compound & space group & case & lab value & functional & remark & result \\
\hline
TaPb2 & Fddd & uniaxially strained by +2% along [010] & - & PBEsol & - & volume 23.8 Å³ per atom \\
Ca2BiTaO6 & Amm2 & - & - & MACE-MPA-0+D3(BJ) (machine-learned potential) & - & lowest optical phonon at the zone centre (negative if imaginary) -45.20 cm⁻¹ \\
CdHg2S2Se & Cmc2_1 & pressure: 1.5 GPa & - & r2SCAN & - & calculated smallest direct gap 0.293 eV \\
C6H16Al2Cl4N2 & P-1 & +1% [010] uniaxial strain, lateral dimensions fixed & - & r2SCAN & - & calculated smallest direct gap 6.319 eV \\
NpCuPO & P4/nmm & uniaxially strained by +0.8% along [001] & unstrained NpCuPO (P4/nmm): volume = 14.57 Å³/atom (100 K, diffraction) & PET-OMat-S (machine-learned potential) & - & volume 14.6 Å³ per atom \\
In2MnSn2S6 & C2/m & - & - & PBEsol+DMFT & - & largest lasting moment of a d shell in the paramagnet 4.690 μB; largest instantaneous moment of a d shell 4.725 μB \\
ordered InAs0.5Sb0.5 & F-43m & - & - & PBEsol & - & energy relative to the R3m order 0.059 meV/atom \\
RhCo2Cu2Al & Imm2 & - & - & vdW-DF & - & density of states within about 0.2 eV of the Fermi level 0.945 states/eV per atom; spin polarisation near the Fermi level -44.32 %; largest spin moment on one atom 1.455 μB \\
SrCaZnS3 & Cmcm & - & - & HLE16 & - & hole mass (harmonic mean over directions) 1.139 m_e \\
Mg5Sn3 & P4/mmm & - & - & MS2 & - & calculated band gap 0.00 eV \\
CdSnP2 & P-4m2 & - & - & PBEsol & doubtful: it relaxed to a cell whose proportions differ from the given one's by over 8% & energy relative to the I-42d order 21.89 meV/atom \\
C10H4F3NO2S & P2_1/c & - & - & HSE06+D3(BJ) & - & mean electron mass 8.85 electron masses \\
CaAgTeI & R-3m & - & - & LDA & doubtful: it includes the strain energy of another functional's geometry & energy of formation -1.19 eV per atom \\
Ge2SnSiO8 & Pmmm & -1% uniaxial strain along [001] & - & r2SCAN & - & mean electron mass 0.28 electron masses \\
K2SeF2Cl4 & I4/mmm & - & - & HSE06 & - & calculated band gap 3.42 eV \\
NbCo3NiAg & R3m & pressure: 2 GPa & - & PBEsol+DMFT & - & calculated band gap 0.00 eV \\
ordered Cs0.5Rb0.25K0.25CdP & C2/m & (010) in-plane biaxial strain of -2% & - & r2SCAN & - & longest distance from Cd to its first shell of neighbours 2.550 Å; strain normal to the (010) plane 0.990 % \\
GeS & Amm2 & same cell size and shape as SnS & unstrained GeS (Pnma): smallest direct gap = 1.6 eV (single crystal, room-temperature absorption) & LDA & doubtful: the gap is so narrow that the bands may be crossed or inverted & calculated smallest direct gap 0.646 eV \\
Ta2MoSi2 & P4/mbm & - & - & HSE06 & - & volume 15.1 Å³ per atom \\
GaBNSb & Cmm2 & on the lattice of GaBNAs & - & rVV10 & - & density of states within about 0.2 eV of the Fermi level 0.111 states/eV per atom \\
Ca3Au2AgIn3 & P-62m & - & - & SCAN & - & calculated band gap 0.00 eV \\
FeSbSe & P2_1/c & - & - & PET-OMat-S (machine-learned potential) & - & volume 18.1 Å³ per atom \\
Hf5FeZn4 & P4/mmm & - & - & LDA & without LO-TO splitting & top optical phonon 198 cm⁻¹ \\
Sr2ZrPdO6 & P4/mmm & P4/mmm order with 33% unlike pairs & - & mBEEF & doubtful: it includes the strain energy of another functional's geometry & energy relative to the Fm-3m order 82.15 meV/atom \\
Ta4RhSn & I422 & - & - & PBEsol & - & volume 17.9 Å³ per atom \\
Y2CoCrO6 & R-3 & - & - & SevenNet-l3i5 (machine-learned potential) & - & volume 11.4 Å³ per atom \\
Pt5ZnAl2 & Cmmm & on the lattice of Ni5ZnAl2 & - & PBEsol & - & reflectance at 589 nm 55.00 %; refractive index at 589 nm 4.537; extinction coefficient at 589 nm 3.110; refractive index at 193 nm 1.923; extinction coefficient at 193 nm 1.687 \\
InPO & C2/m & - & - & r2SCAN & - & calculated band gap 0.66 eV \\
GdSc2ZnN & P4/mmm & - & - & PBEsol & - & volume 18.2 Å³ per atom \\
Mg2Ge5ZnO8 & P4mm & - & - & r2SCAN+rVV10 & doubtful: two programs disagree under rev-vdW-DF2 & lattice constant c 15.62 Å \\
TiNbAlC & P-3m1 & - & - & optB88-vdW & - & density of states within about 0.2 eV of the Fermi level 0.315 states/eV per atom \\
ordered GaAs0.4Sb0.6 & I-4m2 & uniaxially strained by +2.4% along [110] & - & HSE06 & - & mean transverse strain -0.680 % \\